Computed values

Crystal  Symmetry  System  Theory  Remark  Result  measured
Pd7Ag  Fm-3m  -  DFT (PBEsol)  doubtful  N(E) within ~0.2 eV of E_F 1.527 states/eV per atom  -
CaAu2AgZn2  P-3m1  -3% biaxial strain parallel to (0001)  r2SCAN meta-GGA  -  N(E) within ~0.2 eV of E_F 0.380 states/eV per atom; strain energy 19.37 meV/atom; half-trace of the in-plane stress tensor (compression negative) -5.199 GPa  -
WRuIr2  I-4m2  -  revTPSS  -  N(E) within ~0.2 eV of E_F 0.727 states/eV per atom; average Fermi velocity 4.785 10⁵ m/s  -
LaCu2P2  P-3m1  -  r2SCAN meta-GGA  -  N(E) within ~0.2 eV of E_F 0.575 states/eV per atom; Drude ħω_p (rms average over x, y and z) 4.137 eV; in-plane Drude plasma frequency 4.214 eV; c-axis Drude plasma frequency 3.979 eV; product of resistivity and electron mean free path, averaged over directions 13.74 10⁻¹⁶ Ω m²; basal-plane ρλ 13.75 10⁻¹⁶ Ω m²  -
HfMo5Ge2  P-4m2  -  DFT-LDA  -  N(E) within ~0.2 eV of E_F 0.463 states/eV per atom  -
Ge2TeSe6  C2/m  at the lattice parameters of Sn2TeSe6  r²SCAN+rVV10  -  N(E) within ~0.2 eV of E_F 0.099 states/eV per atom  -
D019 WCo3  P63/mmc  +3% biaxial strain parallel to (10-10)  r²SCAN+rVV10  -  N(E) within ~0.2 eV of E_F 0.531 states/eV per atom; DOS spin polarization near E_F 3.91 %; largest on-site spin moment 1.000 Bohr magnetons  -
TaCo5  Cmmm  -  optB88-vdW  -  N(E) within ~0.2 eV of E_F 1.102 states/eV per atom; DOS spin polarization near E_F -42.72 %; largest on-site spin moment 1.219 Bohr magnetons  -
YHf2N3  P-3m1  -2% uniaxial strain along [0001]  WC  -  N(E) within ~0.2 eV of E_F 0.253 states/eV per atom  -
PtNiCuAl3  P3m1  +2.4% uniaxial deformation along [1-100]  SOGGA11  -  N(E) within ~0.2 eV of E_F 0.271 states/eV per atom; Drude ħω_p (rms average over x, y and z) 6.078 eV; product of resistivity and electron mean free path, averaged over directions 11.54 10⁻¹⁶ Ω m²; σ (uniaxial, tension positive) 2.246 GPa  -
ScHf4Ti  Amm2  +2.4% biaxial strain parallel to (100)  r2SCAN meta-GGA  -  N(E) within ~0.2 eV of E_F 0.700 states/eV per atom; strain energy 14.69 meV/atom; half-trace of the in-plane stress tensor (compression negative) 4.435 GPa  -
YNi4Ga  Cmmm  at the lattice parameters of YNi4Si  HISS  -  N(E) within ~0.2 eV of E_F 0.266 states/eV per atom  -
IrRhZnGa  F-43m  -  DFT (PBEsol)  -  N(E) within ~0.2 eV of E_F 0.248 states/eV per atom; average Fermi velocity 9.009 10⁵ m/s  -
Nb5Mo3  P4/mmm  +1% biaxial strain parallel to (100)  DFT (PBEsol)  -  N(E) within ~0.2 eV of E_F 0.763 states/eV per atom; strain energy 4.516 meV/atom; half-trace of the in-plane stress tensor (compression negative) 4.146 GPa  -
HfZrZnAg  P4mm  -  r2SCAN meta-GGA  -  N(E) within ~0.2 eV of E_F 0.371 states/eV per atom; average Fermi velocity 4.876 10⁵ m/s; Drude ħω_p (rms average over x, y and z) 3.619 eV; in-plane Drude plasma frequency 4.034 eV; c-axis Drude plasma frequency 2.600 eV; product of resistivity and electron mean free path, averaged over directions 20.25 10⁻¹⁶ Ω m²  -
Si4C3Ge  Pmm2  at 3 GPa  HSE06 hybrid DFT  -  N(E) within ~0.2 eV of E_F 0.078 states/eV per atom  -
TaCuSn  P63/mmc  -  r2SCAN meta-GGA  -  N(E) within ~0.2 eV of E_F 0.792 states/eV per atom  -
SrCu4Sb2  R-3m  at the lattice parameters of SrCu4As2  r2SCAN meta-GGA  -  N(E) within ~0.2 eV of E_F 0.280 states/eV per atom  -
ScInSe2  R3m  -  DFT (PBEsol)  -  N(E) within ~0.2 eV of E_F 0.079 states/eV per atom; arithmetic mean of the Voigt and Reuss shear moduli 25.92 GPa; Hill-averaged Young's modulus 65.42 GPa; stiffness matrix element C11 76.90 GPa; stiffness matrix element C12 25.88 GPa; stiffness matrix element C13 27.61 GPa  -
MoPAs  Cmc21  -2.25% biaxial strain parallel to (001)  DFT (PBEsol)  -  N(E) within ~0.2 eV of E_F 0.159 states/eV per atom; strain energy 17.33 meV/atom; half-trace of the in-plane stress tensor (compression negative) -8.207 GPa  -
Sn2Si2Ge  R3m  -  r2SCAN meta-GGA  -  N(E) within ~0.2 eV of E_F 0.026 states/eV per atom  -
ZrTiNi  P4/nmm  -  HSE06 hybrid DFT  -  N(E) within ~0.2 eV of E_F 0.657 states/eV per atom; arithmetic mean of the Voigt and Reuss shear moduli 49.74 GPa; Hill-averaged Young's modulus 133.2 GPa; stiffness matrix element C11 224.2 GPa; stiffness matrix element C12 83.44 GPa; stiffness matrix element C13 112.1 GPa  -
Nb2CSb  P63/mmc  on the lattice of Hf2CSb  r2SCAN meta-GGA  -  N(E) within ~0.2 eV of E_F 0.688 states/eV per atom  -
Nb3Cu  Pm-3n  -  HSE06 hybrid DFT  -  N(E) within ~0.2 eV of E_F 0.968 states/eV per atom  -
Ta4Pd  I4/mmm  -  HSE12s  -  N(E) within ~0.2 eV of E_F 0.768 states/eV per atom  -
CaSc2PdPt  Cmcm  -  DFT (PBEsol)  -  N(E) within ~0.2 eV of E_F 0.714 states/eV per atom  -
RhSn2  I4/mcm  +3% biaxial strain in the (110) plane, other dimensions held  HSE06 hybrid DFT  -  N(E) within ~0.2 eV of E_F 0.329 states/eV per atom; strain energy 29.10 meV/atom; half-trace of the in-plane stress tensor (compression negative) 7.357 GPa  -
IrRh5Ni3  P31m  at the lattice parameters of Co5IrNi3  HSE06 hybrid DFT  -  N(E) within ~0.2 eV of E_F 0.871 states/eV per atom  -
IrRh2Zn  I-4m2  -  HISS  -  N(E) within ~0.2 eV of E_F 0.474 states/eV per atom; average Fermi velocity 4.968 10⁵ m/s  -
hcp rhodium  -  -  DFT-LDA  -  N(E) within ~0.2 eV of E_F 1.566 states/eV per atom; Drude ħω_p (rms average over x, y and z) 8.673 eV; in-plane Drude plasma frequency 8.130 eV; c-axis Drude plasma frequency 9.669 eV; product of resistivity and electron mean free path, averaged over directions 3.605 10⁻¹⁶ Ω m²; basal-plane ρλ 4.428 10⁻¹⁶ Ω m²  Rh (Fm-3m): plasma energy = 5.19 eV (from infrared Drude fit, optical), plasma energy = 4.16 eV (from infrared Drude fit, optical), product of resistivity and mean free path = 4.5 10⁻¹⁶ Ω m² (film, by Fuchs' model, Fuchs-Sondheimer fit of resistivity against thickness)
HfZr2C  Cmmm  -  WC  -  N(E) within ~0.2 eV of E_F 0.605 states/eV per atom; average Fermi velocity 3.892 10⁵ m/s  -
L12 TiPt3  Pm-3m  -  r²SCAN+rVV10  -  N(E) within ~0.2 eV of E_F 0.356 states/eV per atom; average Fermi velocity 2.856 10⁵ m/s  -